Calculated properties

LC-ωPBE+SOC predicts that SnCd2Cs4Si in No. 38 (with the lattice vectors of Cs4Zn2SnSi) has a calculated electronic band gap of 4.27 eV. evGW@r²SCAN gives TiHf3S8 in No. 12 a calculated electronic band gap of 1.32 eV. B1WC gives PrTeF in P4/nmm a calculated electronic band gap of 0.96 eV. HSE predicts that Al3InSb4 in No. 121 (+2% biaxial strain parallel to (100)) has a calculated electronic band gap of 1.37 eV. GGA-PBEsol gives NbLaS4 in No. 88 a calculated electronic band gap of 1.21 eV. HSE gives V2Mo in No. 141 a calculated electronic band gap of 0.00 eV. r²SCAN+rVV10 gives LiBO2 in No. 15 a calculated electronic band gap of 6.28 eV. In the lab, LiBO2 (P21/c) shows an optical gap of 7.56 eV (vacuum-UV transmission cutoff). GGA-PBEsol predicts that In2ThF6 in No. 189 has a calculated electronic band gap of 2.22 eV. GGA-PBEsol gives Cu2ThK2S4 in No. 12 (P = 1.5 GPa) a calculated electronic band gap of 0.89 eV. Experimentally, Cu2ThK2S4 (C2/m) at ambient pressure has a band gap of 2.17 eV (optical measurement). HSE06+D3(BJ) predicts that PtNO2F6 in Cmmm (at 1 GPa) (remark: doubtful) has a calculated electronic band gap of 1.43 eV. LDA predicts that AlGa2InSb4 in No. 8 has a calculated electronic band gap of 0.00 eV. LDA predicts that wurtzite ZnS in No. 186 has a calculated electronic band gap of 1.98 eV. In the lab, it shows a band gap of 3.91 eV (2H, 2 K, gap at Gamma). HSE predicts that RuSbS in P21/c has a calculated electronic band gap of 1.55 eV. GGA-PBEsol predicts that CuHfO3 in R3c has a calculated electronic band gap of 0.00 eV. DD-r²SCANH predicts that BiTaO5 in No. 15 (with the lattice vectors of VBiO5) has a calculated electronic band gap of 3.66 eV. r²SCAN+rVV10 predicts that PtMo2S6 in No. 12 has a calculated electronic band gap of 0.00 eV. HSE12s gives ZrTa5 in No. 65 a calculated electronic band gap of 0.00 eV. GW (G0W0@r²SCAN) predicts that MgGeF6 in No. 225 has a calculated electronic band gap of 11.17 eV. r²SCAN+rVV10 predicts that Cd2In3AlO8 in R-3m has a calculated electronic band gap of 1.73 eV. GGA-PBEsol predicts that Zr4CN in No. 65 (+1% biaxial strain parallel to (010)) has a calculated electronic band gap of 0.00 eV. HSE06+D3(BJ) predicts that BiSbOS2 in P4/nmm (+3% biaxial strain in the (001) plane) has a calculated electronic band gap of 0.68 eV. HSE12s gives Si4Ge3C in No. 215 (remark: doubtful) a calculated electronic band gap of 0.21 eV. HSE predicts that L10 PdMn in No. 123 (+1% (001) biaxial strain, out-of-plane dimension fixed) has a calculated electronic band gap of 0.00 eV. OFR2 gives B3AlP3As in No. 38 (remark: doubtful: the gap is so narrow that the bands may be crossed or inverted) a calculated electronic band gap of 0.06 eV. HSE predicts that Ba2SSe in No. 166 (uniaxially strained by -0.8% along [0001]) has a calculated electronic band gap of 2.95 eV. PBEsol+SOC gives MnCuAs in No. 129 (-1% biaxial strain parallel to (001)) (remark: not the ground state) a calculated electronic band gap of 0.00 eV. HSE predicts that Si in P21/m has a calculated electronic band gap of 0.83 eV. In experiments on Si (cubic, Fd-3m), the band gap is 1.12 eV (298 K). LDA predicts that Al3PAs2 in No. 156 (+2.4% biaxial strain parallel to (0001)) has a calculated electronic band gap of 1.19 eV. HSE gives Al3IrTi2 in No. 166 a calculated electronic band gap of 0.00 eV. HSE predicts that GaYO3 in No. 167 has a calculated electronic band gap of 5.93 eV. r²SCAN0 predicts that Ga3AlPAs3 in R3m has a calculated electronic band gap of 2.88 eV. HISS predicts that Ti3Cu4 in I4/mmm has a calculated electronic band gap of 0.00 eV.